Compound  Space group  Case  Method  Remark  Calculated minimum direct energy gap [eV]  experiment
Cd2 S1 Se1  P6$_3$mc, #186  -  LDA  -  0.405  -
B-vanadium pentoxide  C2/c, #15  +3% shear, axes [001] and [010]  DD-PBE0  -  2.554  unstrained V2O5 (Pmmn): smallest direct gap = 2.3 eV (powder, diffuse reflectance)
Na2ZrO3  C2/c  on the lattice of Na2TiO3  DD-RSH-CAM  -  7.593  -
Lu2 S2 Te1  Immm, #71  -  LAK  -  2.518  -
FeSi-type ruthenium monosilicide  P2$_1$3, #198  +1% [110] uniaxial strain  TPSSh  -  0.740  unstrained RuSi (P213): band gap = 0.26 eV (electrical transport)
Ag2 Se3 Ti1  Imm2, #44  -  r2SCAN  -  1.303  -
silver selenide  Pnma, #62  -  r²SCANh  doubtful  0.476  Ag2Se (P212121): band gap = 0.2 eV (polycrystal)
Ag1 F5 K2 Rb2  C2/m, #12  -  r2SCAN  -  3.391  -